Simulation summary

Hf2ZrSe4Te2 (P3m1), external pressure of 3 GPa
functional: LAK
density of states within about 0.2 eV of the Fermi level: 0.164 states/eV per atom

Ti2CCl2 (P-3m1)
functional: r2SCAN+D3(BJ)
density of states within about 0.2 eV of the Fermi level: 0.306 states/eV per atom

HfScTa4 (F-43m)
functional: r2SCAN+rVV10+SOC
density of states within about 0.2 eV of the Fermi level: 2.098 states/eV per atom

B4N3As (P3m1), (0001) plane strained biaxially by +2.4%
functional: r2SCAN meta-GGA
density of states within about 0.2 eV of the Fermi level: 0.099 states/eV per atom
energy relative to the unstrained cell: 9.989 meV/atom
mean in-plane stress, positive in tension: 9.963 GPa

CuPt2NiAl4 (Cmmm)
functional: HISS+SOC
density of states within about 0.2 eV of the Fermi level: 0.245 states/eV per atom

nickel monoboride (I41/amd)
functional: HSE06 hybrid DFT
density of states within about 0.2 eV of the Fermi level: 0.385 states/eV per atom

Pt3Se4Te2 (P-3m1)
functional: DFT-LDA
remark: doubtful: it relaxed to a cell whose proportions differ from the given one's by over 8%
density of states within about 0.2 eV of the Fermi level: 0.374 states/eV per atom

VTiSi2C4 (P3m1), on the lattice of WTiSi2C4
functional: r2SCAN meta-GGA
density of states within about 0.2 eV of the Fermi level: 0.296 states/eV per atom

NbAuIn2 (P4/mmm), using the NbCuIn2 cell parameters
functional: r2SCAN+SOC
density of states within about 0.2 eV of the Fermi level: 0.259 states/eV per atom
mean Fermi velocity: 5.826 10⁵ m/s

NbRuMo4 (Cmmm)
functional: r2SCAN meta-GGA
density of states within about 0.2 eV of the Fermi level: 0.821 states/eV per atom
Drude plasma energy (mean over directions): 6.357 eV
resistivity times mean free path, ρλ (mean over directions): 7.162 10⁻¹⁶ Ω m²

C49-titanium disilicide
functional: OFR2
density of states within about 0.2 eV of the Fermi level: 0.260 states/eV per atom

MoPt2Al (P4/mmm)
functional: WC
density of states within about 0.2 eV of the Fermi level: 0.765 states/eV per atom
mean Fermi velocity: 4.124 10⁵ m/s

Ti2Zn2NiCuAl2 (P-4m2)
functional: optB86b-vdW
density of states within about 0.2 eV of the Fermi level: 0.513 states/eV per atom

TiW5Si4 (P4/mmm)
functional: DFT-LDA
density of states within about 0.2 eV of the Fermi level: 0.792 states/eV per atom

Ti3MoRu2 (Cmmm)
functional: BEEF-vdW
density of states within about 0.2 eV of the Fermi level: 0.803 states/eV per atom

Ti3Mo3Ge2Si (P-62m)
functional: r2SCAN meta-GGA
density of states within about 0.2 eV of the Fermi level: 0.757 states/eV per atom

TaTi3 (I4/mmm), using the TaAl3 cell parameters
functional: HISS
density of states within about 0.2 eV of the Fermi level: 0.894 states/eV per atom
mean Fermi velocity: 3.949 10⁵ m/s

L10 NiPt (P4/mmm)
functional: r2SCAN+SOC
density of states within about 0.2 eV of the Fermi level: 1.028 states/eV per atom
largest spin moment on one atom: 0.887 μB
largest orbital moment on one atom, in size: 0.069 μB
experiment: Ni0.5Pt0.5 (alloy, Fm-3m): ordered moment = 0.28 μB (for Ni, magnetic diffuse neutron scattering)

EuPdGe3 (I4mm)
functional: N12
remark: doubtful
density of states within about 0.2 eV of the Fermi level: 0.486 states/eV per atom
spin polarisation near the Fermi level: 28.04 %

infinite-layer SrCuO2 (P4/mmm), sheared by +2.25% between the [110] and [001] axes
functional: vdW-DF-cx
density of states within about 0.2 eV of the Fermi level: 0.185 states/eV per atom
mean Fermi velocity: 6.585 10⁵ m/s
energy relative to the unstrained cell: 1.246 meV/atom
shear stress: 1.345 GPa

Nb6PtGa (Pm-3)
functional: HISS+SOC
density of states within about 0.2 eV of the Fermi level: 0.734 states/eV per atom

In3NAs2 (P3m1), (10-10) plane strained biaxially by +2%
functional: optB88-vdW
density of states within about 0.2 eV of the Fermi level: 0.141 states/eV per atom

CdIr2Sn2 (P-3m1), (0001)-plane biaxial strain: +3%, cell clamped out of plane
functional: PBEsol+SOC
density of states within about 0.2 eV of the Fermi level: 0.550 states/eV per atom

RuRhGa2 (P4/mmm)
functional: DFT (PBEsol)
density of states within about 0.2 eV of the Fermi level: 0.369 states/eV per atom
mean Fermi velocity: 5.886 10⁵ m/s
shear modulus (Hill average): 100.7 GPa
Young's modulus (Hill average): 262.4 GPa
elastic constant C11: 356.1 GPa
elastic constant C12: 150.1 GPa